{"formula": "CsLi2BiBr6", "sg": "R-3", "xc": "GGA-PBEsol", "computed Eg^dir [eV]": 3.387}
{"formula": "In7AlP8", "sg": "F-43m", "case": "on the lattice of In7AlAs8", "xc": "HSE", "computed Eg^dir [eV]": 1.052}
{"formula": "KLiF2", "sg": "R-3m", "xc": "HSE", "computed Eg^dir [eV]": 7.331}
{"formula": "InGaAl2N4", "sg": "R-3m", "case": "+2% biaxial strain in the (0001) plane, other dimensions held", "xc": "RS-DDH", "computed Eg^dir [eV]": 3.438}
{"formula": "Hf2SnTiO8", "sg": "Cmm2", "xc": "HSE", "computed Eg^dir [eV]": 4.036}
{"formula": "AlGa3N4", "sg": "Pmm2", "experiment": "AlGa3N4 (alloy, P63mc): band gap 3.95 eV (film, 106 nm, 300 K, spectroscopic ellipsometry)", "xc": "HSE", "computed Eg^dir [eV]": 3.543}
{"formula": "LaBi2O4I", "sg": "P4/mmm", "xc": "HSE", "computed Eg^dir [eV]": 2.425}
{"formula": "zinc diphosphide", "sg": "I4122", "experiment": "ZnP2 (P43212): smallest direct gap 2.46 eV (at an unstated temperature)", "xc": "GW (G₀W₀@PBEsol)", "computed Eg^dir [eV]": 2.538}
{"formula": "PbZn3SSe3", "sg": "P3m1", "case": "on the lattice of CdZn3SSe3", "xc": "r²SCAN", "computed Eg^dir [eV]": 1.721}
{"formula": "silver copper sulfide", "sg": "Cmcm", "experiment": "AgCuS (room-temperature orthorhombic (beta), Cmc21): band gap 0.9 eV (optical diffuse reflectance)", "xc": "N12", "computed Eg^dir [eV]": 0.614}
{"formula": "CdHg3S3Se", "sg": "R3m", "xc": "r2SCAN50+SOC", "computed Eg^dir [eV]": 2.434}
{"formula": "Al3PAs2", "sg": "P3m1", "case": "+2.4% biaxial strain in the (0001) plane, other dimensions held", "xc": "HSE", "computed Eg^dir [eV]": 2.636}
{"formula": "aluminum monoxide", "sg": "Immm", "xc": "DD-r2SCANH", "computed Eg^dir [eV]": 3.834}
{"formula": "Ba2SSe", "sg": "R-3m", "case": "on the lattice of Pb2SSe", "xc": "TASK", "computed Eg^dir [eV]": 2.827}
{"formula": "W2SnS3Se3", "sg": "Cm", "case": "+0.8% biaxial strain in the (001) plane", "xc": "HSE06+D3(BJ)", "computed Eg^dir [eV]": 0.986, "E_strain [meV per atom]": 1.801, "avg. in-plane stress (+ = tension) [GPa]": 1.816}
{"formula": "Ba4SiGeTe4Se4", "sg": "Pm", "xc": "HSE", "computed Eg^dir [eV]": 1.794}
{"formula": "SnPb3Se2Te2", "sg": "Fmm2", "xc": "M06-SX", "computed Eg^dir [eV]": 0.493}
{"formula": "CsRb5Au2Br4", "sg": "C2/m", "case": "-1.5% biaxial strain in the (001) plane", "xc": "BEEF-vdW", "computed Eg^dir [eV]": 3.314}
{"formula": "Y2Sc2AlN5", "sg": "R3m", "case": "-1% uniaxial strain along [1-100]", "xc": "HSE", "computed Eg^dir [eV]": 1.989, "E_strain [meV per atom]": 1.118, "σ (uniaxial, tension positive) [GPa]": -3.035}
{"formula": "Mg2Zn5STe6", "sg": "R3m", "xc": "HSE", "computed Eg^dir [eV]": 1.672}
{"formula": "Y2AlGaW2O12", "sg": "P-3", "xc": "DD-r2SCANH", "computed Eg^dir [eV]": 5.769}
{"formula": "B1 cadmium sulfide", "case": "+1.5% uniaxial strain along [001]", "experiment": "unstrained CdS (P63mc): band gap 2.5 eV", "xc": "r²SCAN", "computed Eg^dir [eV]": 2.274}
{"formula": "TaMnCoAl", "sg": "F-43m", "case": "at 3 GPa", "xc": "mBJ", "computed Eg^dir [eV]": 0.611}
{"formula": "Cd2MgS2Te", "sg": "P3m1", "xc": "GGA-PBEsol", "remark": "doubtful: the gap is so narrow that the bands may be crossed or inverted", "computed Eg^dir [eV]": 0.141}